Calculated properties

| compound | symmetry | system | measured | theory | remark | result |
|---|---|---|---|---|---|---|
| Mo1 Nb1 Rh1 Ta1 | F4̄3m | - | - | MACE-MPA-0 (machine-learned potential) | - | longitudinal speed of sound in a polycrystal 5.571 km/s; transverse speed of sound in a polycrystal 2.517 km/s; elastic Debye temperature 332.2 K |
| Sc2NbGaC | P4/mmm | - | - | PET-OMat-S (machine-learned potential) | - | elastic constant C44 66.77 GPa; Poisson's ratio (Hill average) 0.230; longitudinal speed of sound in a polycrystal 6.615 km/s; transverse speed of sound in a polycrystal 3.916 km/s; elastic Debye temperature 501.1 K |
| As1 Cu1 Sr1 | P6̄m2 | - | - | DFT-HSE06 | - | volume 22.7 Å³/atom |
| Sc7AlN8 | Cmmm | - | - | r2SCAN+rVV10 | - | volume 11.0 Å³/atom |
| Zr3Ir2In3 | P-62m | - | - | SevenNet-l3i5 (machine-learned potential) | - | shear modulus (Hill average) 28.56 GPa; Young's modulus (Hill average) 79.66 GPa; elastic constant C11 169.8 GPa; elastic constant C12 106.0 GPa; elastic constant C13 105.6 GPa; elastic constant C33 159.8 GPa |
| Hf5 Mg1 | P4/mmm | - | - | HISS | without LO-TO splitting | highest zone-center phonon frequency 240 cm-1 |
| ordered Sc₀.₅Al₀.₅N | P4/nmm | at 4.5 GPa | - | DFT-HSE06 | - | change in volume -1.874 % |
| As1 Be1 Rb1 | P6̄m2 | - | - | MS2 | - | formation energy -0.43 eV/atom |
| O6 Sr1 V2 | C2/m | - | - | DFT-PBEsol | - | hole mass (harmonic mean over directions) 1.500 m_e; shear modulus (Hill average) 44.14 GPa; Young's modulus (Hill average) 109.2 GPa; transverse speed of sound in a polycrystal 3.284 km/s; elastic Debye temperature 462.4 K |
| L10 TaIr | - | - | - | LAK | - | theoretical band gap 0.00 eV |
| Zn2SnPbSb4 | I-4 | - | - | DFT (LDA) | - | theoretical band gap 0.00 eV |
| C1 Si1 | Cmmm | at 6 GPa | C1 Si1 (R3m) at ambient pressure: volume 10.36 Å³/atom (diffraction) | HSE06+D3(BJ) | - | volume 13.5 Å³/atom |